Task: estimate the PBE+U result for trigonal Ca$_5$V$_4$NiO$_{15}$ (P$\bar{3}$m1).
Answer: maximum local spin moment 1.700 μ_B

Q: What does DFT-HSE06 give for Fe2OSe (Cmmm) (+2% biaxial strain in the (001) plane)?
A: The maximum local spin moment is 3.183 μ_B.

Task: estimate the DFT-PBE result for monoclinic Li$_3$Co$_2$SbO$_6$ (C2/m) (remark: doubtful).
Answer: maximum local spin moment 2.499 μ_B

Q: What does DFT-r2SCAN give for rhombohedral NaCrSe$_2$ (R$\bar{3}$m) (+3% biaxial strain in (0001), no Poisson relaxation)?
A: The maximum local spin moment is 3.237 μ_B and the direction-averaged in-plane stress σ$_{ip}$ (positive for tension) is 3.887 GPa.
As measured, unstrained NaCrSe2 (R-3m) has an ordered moment of 2.36 μB (for Cr, powder neutron diffraction).

Task: estimate the rev-vdW-DF2 result for H2FeO2 (P-3m1).
Answer: maximum local spin moment 3.602 μ_B
As measured, it has an ordered moment of 3.5 μB (for Fe, 10 K, neutron powder diffraction).

Q: What does DFT-PBEsol give for trirutile Fe$_2$TeO$_6$ (AFM, alternating (100) planes)?
A: The maximum local spin moment is 3.347 μ_B.
In experiments on Fe2TeO6 (P42/mnm), the ordered moment is 4.19 μB (for Fe, 4.2 K).

Task: estimate the DFT-PBEsol result for paraelectric hexagonal YMnO$_3$.
Answer: maximum local spin moment 3.628 μ_B
Experimentally, YMnO3 (P63cm) has an ordered moment of 3.3 μB (for Mn, 10 K, neutron powder diffraction).

Q: What does r2SCAN+rVV10 give for rhombohedral CrCl3 (R-3) (-2.25% uniaxial strain along [11-20], other dimensions held)?
A: The maximum local spin moment is 2.687 μ_B, the strain energy per atom is 2.764 meV/atom and the uniaxial stress (+ tensile, − compressive) is -1.838 GPa.
As measured, unstrained CrCl3 (R-3) has an ordered moment of 2.86 μB (single crystal, for Cr, 5.5 K, single-crystal neutron diffraction).

Task: estimate the DFT-PBE result for tetragonal Ti$_3$RuFe$_4$C$_2$ (P4/mbm).
Answer: maximum local spin moment 0.000 μ_B

Task: estimate the PBE+U result for orthorhombic KGdAsP (P2$_1$2$_1$2$_1$).
Answer: maximum local spin moment 6.910 μ_B

Q: What does RPBE give for monoclinic Mn$_2$STe (Cm)?
A: The maximum local spin moment is 4.300 μ_B.

Task: estimate the DFT-HSE06 result for trigonal Ta$_5$Cr$_5$N$_{12}$ (P321).
Answer: maximum local spin moment 2.372 μ_B

Task: estimate the DFT-PBE result for cubic K$_3$MoF$_6$ (Fm$\bar{3}$m) (pressure: 15 GPa).
Answer: maximum local spin moment 1.523 μ_B

Task: estimate the PBE+U result for Sr2LaVO6 (I4/m).
Answer: maximum local spin moment 0.000 μ_B

Task: estimate the PBE+U result for orthorhombic CuFeGe$_2$O$_6$ (C222).
Answer: maximum local spin moment 4.190 μ_B

Q: What does PBEsol+U give for a sheet of CdMnCl4?
A: The maximum local spin moment is 4.643 μ_B.

Task: estimate the DFT-PBEsol result for orthorhombic PdNiAg$_2$ (Pmmm) (under biaxial strain of -0.8% in the (010) plane).
Answer: maximum local spin moment 0.406 μ_B, strain energy per atom 0.896 meV/atom and direction-averaged in-plane stress σ$_{ip}$ (positive for tension) -1.177 GPa

Q: What does DFT-PBE give for a two-dimensional crystal of Cr$_2$I$_2$ClBr$_3$ (-0.5% in-plane biaxial strain)?
A: The maximum local spin moment is 2.790 μ_B, the strain energy per atom is 0.479 meV/atom and the average in-plane stress (tensile positive) is -0.199 N/m.

Q: What does DFT-r2SCAN give for monoclinic Mn$_2$SeO$_4$F$_2$ (C2/c)?
A: The maximum local spin moment is 4.600 μ_B.

Q: What does DFT-PBE give for hexagonal Hf$_6$TaCr$_3$B$_8$ (P6/mmm)?
A: The maximum local spin moment is 0.480 μ_B.

Task: estimate the DFT-r2SCAN result for tetragonal Na$_2$V$_3$O$_8$ (P4bm).
Answer: maximum local spin moment 0.940 μ_B

Q: What does RPBE give for a two-dimensional crystal of MnTiO$_2$Br$_2$?
A: The maximum local spin moment is 4.228 μ_B.

Task: estimate the DFT-PBEsol result for NaMo2O4 (I41/amd).
Answer: maximum local spin moment 1.308 μ_B

Q: What does DFT-PBE give for Mn2Co2SiGe (Pmc21)?
A: The maximum local spin moment is 3.090 μ_B.

Q: What does DFT-r2SCAN give for ZnCr2O4 (I41/amd)?
A: The maximum local spin moment is 2.818 μ_B.

Q: What does DFT-PBEsol give for Ni2SiO4 (Fd-3m) (-1.2% biaxial strain in the (111) plane)?
A: The maximum local spin moment is 1.556 μ_B, the strain energy per atom is 2.995 meV/atom and the direction-averaged in-plane stress σ$_{ip}$ (positive for tension) is -4.112 GPa.
When Ni2SiO4 (Pnma) is measured, the ordered moment is 2.08 μB (for Ni, the larger of two sites' moments, at 2 K, by neutron diffraction, on a powder).

Task: estimate the PBE+U result for orthorhombic LiVSeO$_4$ (Pnma).
Answer: maximum local spin moment 1.910 μ_B

Task: estimate the DFT-r2SCAN result for monoclinic LiMnSn2F11 (C2/m).
Answer: maximum local spin moment 4.620 μ_B

Q: What does PBE+U give for monoclinic Ca$_2$Mn$_2$Bi$_6$O$_{13}$ (Pm)?
A: The maximum local spin moment is 4.630 μ_B.

Task: estimate the PBE+U result for SnNiBO4 (Cmce).
Answer: maximum local spin moment 1.800 μ_B

Q: What does PBE+U give for rhombohedral SrMn$_4$O$_8$ (R$\bar{3}$m)?
A: The maximum local spin moment is 4.470 μ_B.

Q: What does PBE+U give for CaCrMnO4 (Pmn21)?
A: The maximum local spin moment is 3.830 μ_B.